Calculated properties

MnP-type RhSb by r2SCAN+rVV10 -> hyperbolic bandwidth 0.00 eV, chroma C* 7, perceptual lightness L* 76, CIELAB a* -1, color coordinate b* 7, minimum plasma energy over polarizations 3.42 eV
NiGa5 (space group I4/mcm) by r²SCAN -> V/N 15.8 Å³ per atom
NaPbSCl (space group No. 123) by HSE -> computed band-gap energy 1.28 eV
KAg$_{2}$VS$_{4}$ (space group No. 121) by r2SCAN+rVV10 -> V/N 22.8 Å³ per atom
BaHSeI (space group No. 186) by r²SCAN -> optical dielectric constant 3.48
ZnC2 (space group P-3m1), wavelength: 633, thickness: 10 by r2SCAN, for the best-conducting or the mean polarisation -> lowest plasmon energy for the electric field along the most conductive direction or averaged over directions 8.24 eV
RbBS2 (space group R3m) by an optimally tuned hybrid with spin-orbit coupling -> computed band-gap energy 5.24 eV
CsRuIrAs2 (space group P42/mmc) by r²SCAN -> mass density 7.86 g/cm^3, signed distance to the hull of all other phases (positive above) -56 meV per atom, cohesive energy 4.55 eV/atom, density of states at the Fermi level 0.22 per eV per atom
Li4PdHg2Cd (space group I4/mmm) by PBEsol, Reuss's bound at 300 K -> Reuss-averaged bulk modulus at 300 K (PBEsol) 39.8 GPa
La$_{2}$PI$_{2}$ (space group No. 164) by r2SCAN+rVV10 -> ΔE$_{f}$ -1.83 eV/atom
Tl2Te3 (space group Pnma) by r²SCAN -> ΔE$_{f}$ -0.23 eV/atom [experiment: Tl2Te3 (C2/c): formation enthalpy = -90.2 kJ/mol, or -0.187 eV per atom (at 298 K, by electromotive force measurements)]
RbZn$_{2}$AsTe (space group No. 123) by HSE -> net magnetic moment μ 0.00 μB/atom